First-principles data

La2O7Zr2 pyrochlore; HSE06; length of lattice vector a: 10.783 Å; vs experiment: a = 10.819 Å (powder XRD)
scheelite O4SrW (space group I4_1/a, No. 88); rev-vdW-DF2; formation energy per atom: -2.83 eV/atom; vs experiment: formation enthalpy -1656 kJ/mol (tetragonal)
Ca12Al14O33 (space group I-4); LDA; NAC-corrected ω_max at Γ: 938 cm^-1
rhombohedral BiFeO3 (space group R3c); LAK, Reuss's bound, as under hydrostatic pressure; K0: 87 GPa; vs experiment: bulk modulus 100 GPa (powder, synchrotron XRD in a diamond anvil cell at room temperature)
B20 RuGe (space group P213); revPBE; calculated minimum direct energy gap: 0.23 eV; vs experiment: band gap 0.15 eV (B20 cubic, ceramic, electrical resistivity)
cubic SiV3; PBE; formation energy per atom: -0.47 eV/atom; vs experiment: formation enthalpy -36 kcal/mol (298 K)
double perovskite Ba2CoO6W; r²SCAN+D4; formation energy per atom: -2.66 eV/atom
monticellite (CaMgSiO4) (space group Pnma); vdW-DF2; polycrystalline shear modulus G: 54.6 GPa; E (polycrystalline average): 138 GPa; aggregate Poisson's ratio: 0.267; elastic modulus C11: 142 GPa; elastic modulus C12: 69.9 GPa; elastic modulus C13: 53.8 GPa; vs experiment: shear modulus 55.2 GPa (monticellite (olivine), single crystal, 298 K, isotropic average)